First-principles data

Within HSE06@PBE, rutile GeO2 (P42/mnm) is found to have a calculated minimum direct energy gap of 3.412 eV. Experiment gives it a band gap of 4.6 eV (rutile, single crystal, spectroscopic ellipsometry).